{"formula": "B₂PbSc₂Se₇", "sg": "R32", "xc": "r2SCAN meta-GGA", "remark": "doubtful", "hole eff. mass (directional harmonic avg.) [mₑ]": 1.278}
{"formula": "C₅Hf₂Mo₃", "sg": "R3̄m", "xc": "DFT (PBEsol)", "mean density of states in a window of roughly ±0.2 eV centred on E_F [states/eV per atom]": 0.428}
{"formula": "ScAl3O6", "sg": "Cm", "case": "+3.6% biaxial strain in the (100) plane", "xc": "r2SCAN meta-GGA", "remark": "doubtful", "hole eff. mass (directional harmonic avg.) [mₑ]": 3.877, "strain-induced change in total energy [meV per atom]": 25.10}
{"formula": "As₂K₄Zn", "sg": "R3̄m", "observed": "volume 36.67 Å³/atom (293 K, diffraction)", "xc": "DFT (PBEsol)", "V/N [Å3/atom]": 35.6}